DFT results

HSE03 run on hexagonal ordered In0.5Ga0.5 (space group P-6m2) finished: calculated band gap = 0.00 eV
HSE06 run on ZrPd2In (space group Fm-3m) finished: calculated band gap = 0.00 eV; vs expt.: band gap = 0 eV (Heusler, a metal, no gap)
r2SCAN run on trigonal MoSiGe (space group P3_212), +0.75% (0001) biaxial strain finished: lowest optical phonon at the zone centre (negative if imaginary) = 152.1 cm⁻¹
PBEsol run on RbKMgCl4 (space group I4mm) (remark: without LO-TO splitting) finished: top optical phonon = 294 cm-1
PET-OMAD-S (machine-learned potential) run on tetragonal SnIn2Te (space group I-42d) finished: bulk modulus = 35 GPa
rigid-ion Morse (force field) run on normal spinel magnesium aluminate finished: volume = 9.4 Å³/atom; vs expt.: volume = 9.87 Å³/atom (diffraction)
r2SCAN run on monoclinic AlGa2B3N2P4 (space group Cm), -0.75% (001) biaxial strain (remark: without LO-TO splitting) finished: top optical phonon = 924 cm-1
LDA run on Cu2CdSiSe2Te2 (space group Fmm2) (remark: without LO-TO splitting) finished: top optical phonon = 379 cm-1